Crystal & Space group & System & Method & Remark & Result & lab value \\
\hline
tellurium (Te) & P3₁21, #152 & - & PBEsol & - & average volume per atom 31.7 Å³ per atom & volume 33.77 Å³/atom (diffraction) \\
beta-quartz silicon dioxide & - & under biaxial strain of -1.5% in the (101̄0) plane & non-SCC DFTB (tight binding) & - & average volume per atom 12.8 Å³ per atom & unstrained SiO2 (P6222): volume 13.23 Å³/atom (diffraction) \\
InAl₃N₄ & P6̄m2, #187 & - & vdW-DF-cx & - & directionally averaged hole effective mass (harmonic mean) 0.547 mₑ & - \\
TiMoRu₂ & P4/mmm, #123 & +2% [001] uniaxial strain & PBE & - & average volume per atom 14.8 Å³ per atom & - \\
Ba₂NF & P3̄m1, #164 & (0001) biaxial strain, ε_∥ = +4.5%, ε_⊥ = 0 & PBEsol & - & directionally averaged hole effective mass (harmonic mean) 2.461 mₑ; ⟨σ_∥⟩ (tension positive) 5.126 GPa & - \\
Mg₃Se₂S & Cmc2₁, #36 & under biaxial strain of +0.5% in the (010) plane & PBEsol & - & a-axis lattice constant 12.53 Å; lattice constant b 7.152 Å; c lattice constant 6.687 Å; calculated density 2.914 g/cm3; mean nearest-neighbour (NN) spacing 2.491 Å; shortest S–neighbor distance in the first coordination shell 2.451 Å & - \\
zinc-blende cuprous chloride & F4̄3m, #216 & (110) biaxial strain, ε_∥ = +1.5%, ε_⊥ = 0 & PBE & - & lowest zone-centre optic mode frequency (negative when imaginary) 112.5 cm-1 & - \\
cobalt diantimonide (CoSb₂) & Pa3̄, #205 & - & PBE & without LO-TO splitting & top zone-centre optical mode 210 cm-1 & - \\
RuNiSi₄ & R3̄m, #166 & - & RPBE & - & density of electronic states g(E) within roughly 0.2 eV on either side of the Fermi level 0.347 states/eV per atom & - \\
Ta₃SbO₁₀ & Pm, #6 & - & MACE-MPA-0 (machine-learned potential) & without LO-TO splitting & top zone-centre optical mode 965 cm-1 & - \\
TiRuO₄ & Pmn2₁, #31 & - & MACE-MPA-0 (machine-learned potential) & - & heat of formation -2.12 eV atom⁻¹ & - \\
MnCo & R3̄m, #166 & -2% [112̄0] uniaxial strain & MEAM (force field) & - & average volume per atom 11.4 Å³ per atom & - \\
tin(II) chloride (SnCl₂) & - & 2D sheet & PBE & - & calculated minimum direct band gap 3.158 eV & - \\
WMoS₂Se₂ & P6̄m2, #187 & under biaxial strain of +1.5% in the (0001) plane & PET-OMAD-S+D3(BJ) (machine-learned potential) & - & lowest zone-centre optic mode frequency (negative when imaginary) 34.72 cm-1 & - \\
MgZn₆O₇ & Imm2, #44 & - & PBE & - & a-axis lattice constant 3.275 Å; lattice constant b 22.89 Å; c lattice constant 4.615 Å; calculated density 5.073 g/cm3; mean nearest-neighbour (NN) spacing 1.998 Å & - \\
IrPd2Ni5Si8 & Pm & - & PBE & - & shortest Ir–neighbor distance in the first coordination shell 2.397 Å; distance from Ir to its farthest first-shell neighbor 2.907 Å & - \\